- alpha-Ti [P63/mmc]: DFT-LDA (remark: without LO-TO splitting) highest Γ-point phonon frequency 214 cm-1
- TlScTe2 [R-3m]: GGA-PBE volume 32.2 Å³ per atom
- LiMnPO4 [Pnma]: GGA-PBEsol (remark: not the ground state) ρ_calc 3.496 g/cm³, average nearest-neighbor distance 1.709 Å, a 10.39 Å, unit-cell edge length b 6.078 Å, unit-cell parameter c 4.720 Å, ⟨dNN⟩ (Mn site, 6-fold coordination) 2.181 Å [expt.: density 3.34 g/cm³ (lithiophilite), a = 10.456 Å (olivine, powder XRD, on the paper's own axes)]
- ordered Nb0.5Ta0.5Co3 [P4/mmm]: WC N(E) within ~0.2 eV of EF 0.858 states/eV per atom
- BiPtRhLi [F-43m], at a pressure of 3 GPa: GGA-PBEsol average Fermi velocity 2.910 10⁵ m/s
- ordered ZnS0.75Te0.25 [Cm], (001) plane strained biaxially by -1%: GGA-PBE volume 22.3 Å³ per atom
- SrCoNO2 [P4/mmm]: PET-OMat-S (machine-learned potential) C44 37.02 GPa, νH 0.319, aggregate compressional wave velocity VP 5.587 km/s, polycrystalline transverse sound velocity 2.882 km/s, ΘD (elastic) 423.7 K
- H4MgZnO4 [C2/m], uniaxial strain ∥ [010]: +1.5%, transverse dimensions constant: PBE+D3(BJ) calculated band gap Eg 3.01 eV
- Al2In2NAs3 [Pm], +2.4% uniaxial deformation along [100]: WC volume 21.7 Å³ per atom
- BiIn [P6_3mc]: DFT-LDA (remark: doubtful: it includes the strain energy of another functional's geometry) energy difference ΔE with respect to the Immm phase 46.18 meV per atom
- MnFeO2 [C2/m]: DFT-LDA calculated band gap Eg 0.00 eV
- InGa2As3 [C222]: HSE (remark: doubtful: it includes the strain energy of another functional's geometry) ΔE relative to the I-4m2 configuration -0.640 meV per atom
- As2Sb2Se3Te3 [C2/m]: GGA-PBEsol ρ_calc 6.095 g/cm³, average nearest-neighbor distance 2.769 Å, a 19.92 Å, unit-cell edge length b 4.011 Å, unit-cell parameter c 6.923 Å, lattice parameter β (conventional cell) 93.62 °
- TiNb2HfO8 [Pmm2]: SevenNet-l3i5 (machine-learned potential) (remark: without LO-TO splitting) highest Γ-point phonon frequency 656 cm-1
- C15 Rh2Y, (001) plane strained biaxially by -1.5%: CHGNet 0.3.0 (machine-learned potential) E(ε) − E(0) 3.908 meV per atom, ⟨σ∥⟩ (tension positive) -2.429 GPa
- ordered ZnSe0.5Te0.5 [P-4m2]: GGA-PBEsol volume 25.1 Å³ per atom